First-principles data

Within PBEsol, the (110) ScAgCdAl surface (space group F-43m) (4.7 Å slab) is found to have a DOS near E$_F$ (about ±0.2 eV) of 0.737 states/eV per atom.
the (110) NiSiAs surface (space group F-43m) (5.9 Å slab) was studied in r²SCAN, where its DOS near E$_F$ (about ±0.2 eV) equals 0.391 states/eV per atom.
In (space group Fm-3m) was studied in PBE, where its DOS near E$_F$ (about ±0.2 eV) equals 0.438 states/eV per atom and its average Fermi velocity equals 14.54 10⁵ m/s.
the (11-20) MnFe$_2$Co surface (space group P3m1) (6.1 Å slab) was studied in PBE (remark: doubtful), where its DOS near E$_F$ (about ±0.2 eV) equals 2.053 states/eV per atom.
Within LDA, a nanosheet of NbWSe$_4$ (space group Cm) (1 monolayer) is found to have a DOS near E$_F$ (about ±0.2 eV) of 0.614 states/eV per atom.
A nanosheet of TaTe$_2$ (space group P6$_3$/mmc) (2 ML) was studied in PBE, where its DOS near E$_F$ (about ±0.2 eV) equals 0.889 states/eV per atom.
Within PBEsol, Fe$_3$Ge (space group Pm-3m) is found to have a DOS near E$_F$ (about ±0.2 eV) of 0.752 states/eV per atom, a spin polarization P close to the Fermi level of -62.53 % and a highest spin magnetic moment among all atomic sites of 2.103 μB. In experiments on it, the ordered moment is 2.2 μB (for Fe, by magnetisation measurements).
Within LDA, the (001) V$_2$WGe$_6$ surface (space group C222) (19.9 Å slab) is found to have a DOS near E$_F$ (about ±0.2 eV) of 0.730 states/eV per atom.
A slab model of the (11-20) surface of MoB$_2$ (about 11 Å thick, with tungsten in place of the outermost molybdenum) was studied in WC, where its DOS near E$_F$ (about ±0.2 eV) equals 0.476 states/eV per atom.
rutile IrO$_2$ was studied in r²SCAN, where its DOS near E$_F$ (about ±0.2 eV) equals 0.473 states/eV per atom.
Within PBEsol, the (11-20) surface of TaTiSi2 (space group R-3m) (3.6 Å film) is found to have a DOS near E$_F$ (about ±0.2 eV) of 0.636 states/eV per atom.
Ni$_3$Sn$_4$ (space group C2/m) was studied in r²SCAN, where its DOS near E$_F$ (about ±0.2 eV) equals 0.390 states/eV per atom.